Within linear response in PBEsol, NbTcSb (F-43m) is found to have a λ of 1.18. Within linear response in PBEsol, hafnium diantimonide (HfSb2) (I4/mcm) is found to have a λ of 0.15. Within linear response in PBEsol, TcIrB4 (Pmm2) is found to have a λ of 0.68. Within linear response in PBEsol, YGaI (P-3m1) is found to have a λ of 0.19. Na2AgCd5 (I4/mmm) was studied in linear response in PBEsol, where its λ equals 0.49. LaPtSi3 (I4mm) was studied in linear response in r²SCAN, where its λ equals 0.40. Experimentally, it has an electron–phonon coupling constant of 0.47 (polycrystal, by McMillan's formula, from Tc and Debye temperature). Within linear response in PBEsol, BaLaSi4 (I-4m2) is found to have a λ of 0.54. Within linear response in r²SCAN, LaScS2 (R-3m) is found to have a λ of 0.42. Zr6ReTe2 (P-62m) was studied in linear response in PBEsol, where its λ equals 0.86. δ′-niobium(III) nitride (P63/mmc) was studied in linear response in PBEsol, where its λ equals 0.19. Experiment gives NbN (phase not stated) an electron–phonon coupling constant of 0.95 (femtosecond pump-probe reflectivity). AcPbBi2 (P4/mmm) was studied in linear response in PBEsol, where its λ equals 0.91. Within linear response in PBEsol, LiLuHg6 (P-6m2) is found to have a λ of 0.62. Within linear response in PBEsol, Ca3Au5 (P-62m) is found to have a λ of 0.23. Within linear response in PBEsol, K2LiPb6 (P-3m1) is found to have a λ of 0.55. Within linear response in PBEsol, Au2HgTl2Bi (R3m) is found to have a λ of 0.70. Heusler LuPd2In was studied in linear response in PBEsol, where its λ equals 0.46. Within linear response in r²SCAN, MgIrSb (F-43m) is found to have a λ of 0.58. Within linear response in PBEsol, TbSc4S5 (I4/m) is found to have a λ of 0.79. Within linear response in PBEsol, C14 ReBe2 is found to have a λ of 0.44. LaGaSb2 (C2221) was studied in linear response in PBEsol, where its λ equals 0.34. MgTlBiH (P4/nmm) was studied in linear response in PBEsol, where its λ equals 0.86. Within linear response in PBEsol, tungsten hemiboride (W2B) (I4/m) is found to have a λ of 0.69. Within linear response in PBEsol, CaBiTe2 (P4/mmm) is found to have a λ of 0.80. Within linear response in PBEsol, CaSi2 (I41/amd) is found to have a λ of 0.42.